Task: estimate the DFT (PBEsol) result for a neutral B vacancy (VB) in BaInBO$_3$F$_2$ (P$\bar{6}$2c) (48-atom cell).
Answer: mean outward displacement of first-shell atoms from the defect site 0.072 angstrom and maximum atomic displacement in the host lattice 0.409 angstrom

Task: estimate the DFT-LDA result for a (10$\bar{1}$0)-oriented surface of Mg$_2$CdO$_3$ (P$\bar{3}$m1) (5.3 Å film).
Answer: surface energy 2.51 J/m^2

Task: estimate the DFT (PBEsol) result for a (110)-oriented surface of CoNi$_2$Si$_6$ (Immm) (6.2 Å film).
Answer: avg. NN distance r$_{NN}$ 2.274 angstrom, film thickness (nucleus to nucleus) 4.375 angstrom and shortest interatomic distance 2.256 angstrom

Q: What does DFT-LDA give for a sheet of MgAl2H8 (P-3m1) (2 layers)?
A: The E$_{vac}$ − E$_{CBM}$ is 3.50 eV.

As measured, Mg0.5Cd0.5Ag (Fm-3m) has a volume of 18.29 Å³/atom (diffraction).
Task: estimate the MACE-MPA-0 (machine-learned potential) result for ordered Mg$_{0.5}$Cd$_{0.5}$Ag (Fm$\bar{3}$m).
Answer: V/N 18.9 Å³/atom

Task: estimate the HSE06@PBE result for the (11-20) surface of ZnSiCS (R3m) (9.9 Å film).
Answer: computed min. direct gap 2.135 eV

Q: What does DFT (PBE) give for a (100)-oriented surface of ordered CoGe$_{0.5}$Si$_{0.5}$ (P2$_1$) (4.5 Å film)?
A: The surface energy is 1.40 J/m^2.

Task: estimate the DFT (PBE) result for a neutral interstitial C atom (C$_\text{i}$) in MoCrAl (I4mm) (27-atom cell) (remark: doubtful).
Answer: maximum atomic displacement in the host lattice 0.562 angstrom

Q: What does SevenNet-l3i5 (machine-learned potential) give for neutral B on the Ga site (BGa) in GaBNSb (R3m) (28-atom cell, from the pure elements) (remark: doubtful: it includes the strain energy of another functional's geometry)?
A: The formation energy E$_f$ is 0.85 eV.

Q: What does DFT (PBEsol) give for Ti$_2$S$_3$O (Amm2)?
A: The mean density of states in a window of roughly ±0.4 eV centred on E$_F$ is 0.170 states/eV per atom.

Q: What does DFT (PBE) give for a (11$\bar{2}$0)-oriented film of WTiC$_2$ (about 8 Å thick ({110} on the underlying cubic axes))?
A: The workfunction is 3.92 eV.

Task: estimate the DFT (PBE) result for a Ti-on-Mn substitution (TiMn) in MnNbO$_4$ (Cmmm) (1 in 4) (remark: not the ground state).
Answer: total spin moment m$_s$ of the cell 13 Bohr magnetons and largest atomic spin magnetic moment 3.891 Bohr magnetons

Task: estimate the PBE+D4 result for a nanosheet of ordered InSe$_{0.5}$S$_{0.5}$ (P3m1) (1 layer) (remark: doubtful).
Answer: VBM depth below vacuum 6.30 eV

Experimentally, PtS2 (P-3m1) has a volume of 18.26 Å³/atom (diffraction).
Task: estimate the r2SCAN+D3(BJ) result for 1T-PtS$_2$.
Answer: V/N 18.5 Å³/atom

Q: What does DFT (PBEsol) give for Fe2CoPd (Pmma)?
A: The magnetic moment per atom is 1.93 Bohr magnetons per atom.

Task: estimate the DFT (PBE) result for In$_2$Bi (P6$_3$/mmc).
Answer: V/N 29.5 Å³/atom

Q: What does r2SCAN+rVV10 give for a neutral interstitial H atom (H$_\text{i}$) in Ta$_2$PdS$_6$ (C2/m) (27-atom cell, from the pure elements) (remark: doubtful: it includes the strain energy of another functional's geometry)?
A: The formation energy E$_f$ is 0.20 eV.

Q: What does PET-OMat-S+D3(BJ) (machine-learned potential) give for HfPdSi (Pnma)?
A: The formation energy is -1.00 eV atom⁻¹.

Task: estimate the r2SCAN meta-GGA result for a F-on-O substitution (FO) in calcite-type NaNO$_3$ (16.7% F).
Answer: total spin moment m$_s$ of the cell 1 Bohr magnetons and largest atomic spin magnetic moment 0.327 Bohr magnetons

In the lab, ZnO (P63mc) shows an electron affinity of 4.17 eV (from conduction band minimum versus vacuum).
Q: What does DFT (PBEsol) give for the (001) surface of rock-salt ZnO (Fm-3m) (6.4 Å film)?
A: The E$_{vac}$ − E$_{CBM}$ is 4.43 eV.

Task: estimate the DFT (PBE) result for a (110)-oriented surface of LiAgCl$_2$ (P4/mmm) (8.0 Å film) (remark: doubtful: it includes the strain energy of another functional's geometry).
Answer: surface energy 0.04 J/m^2

Q: What does HSE06 hybrid DFT give for a (010)-oriented surface of ordered Sn$_{0.5}$Ge$_{0.5}$Se$_{0.5}$Te$_{0.5}$ (R3m) (8.4 Å film)?
A: The computed min. direct gap is 1.104 eV.

Task: estimate the DFT (PBEsol) result for Fe4Co (C2/m) (remark: doubtful).
Answer: a 8.014 angstrom, lattice constant b 2.416 angstrom, lattice parameter c 5.921 angstrom, theoretical density 9.392 g/cm^3, avg. NN distance r$_{NN}$ 2.404 angstrom and angle between the a and c axes of the conventional cell 119.4 degrees

Task: estimate the DFT (PBE) result for a (11$\bar{2}$0)-oriented surface of InGa$_2$AsSb$_2$ (P3m1) (8.8 Å film).
Answer: surface energy 0.33 J/m^2

Q: What does rSCAN give for a (100)-oriented surface of ordered Sn$_{0.5}$Si$_{0.5}$O$_2$ (P2$_1$) (9.3 Å film)?
A: The computed min. direct gap is 2.999 eV.

Task: estimate the r2SCAN+rVV10 result for an Al-on-Pb substitution (AlPb) in ordered PbHf$_{0.5}$Ti$_{0.5}$O$_3$ (P4mm) (1 in 8) (remark: doubtful: it includes the strain energy of another functional's geometry).
Answer: ΔE$_{sub}$ -0.47 eV

Q: What does DFT-LDA give for ordered CdS$_{0.5}$Se$_{0.5}$ (R$\bar{3}$m)?
A: The ⟨v$_F$⟩ is 3.527 10⁵ m/s.

Q: What does HSE06@PBE give for a Ga-on-C substitution (GaC) in CsCNS (Pnma) (1 in 8) (remark: doubtful)?
A: The computed widest gap in the density of states around E$_F$ is 2.110 eV.

Q: What does PW91 give for Ba3SrH6N2Se12 (P-6) (remark: doubtful: it includes the strain energy of another functional's geometry)?
A: The formation energy is -0.49 eV atom⁻¹.

Q: What does r2SCAN+D4 give for a neutral Ga vacancy (VGa) in GaAlO$_3$ (R32) (40-atom cell)?
A: The total spin moment m$_s$ of the cell is 3 Bohr magnetons and the largest atomic spin magnetic moment is 0.538 Bohr magnetons.

Task: estimate the r2SCAN+SOC result for NbW$_2$MoS$_8$ (P$\bar{6}$m2) (remark: doubtful).
Answer: mean density of states in a window of roughly ±0.4 eV centred on E$_F$ 0.184 states/eV per atom

Task: estimate the DFT (PBEsol) result for a (11$\bar{2}$0)-oriented surface of ordered PbS$_{0.8}$Se$_{0.2}$ (R$\bar{3}$m) (6.3 Å film).
Answer: workfunction 4.27 eV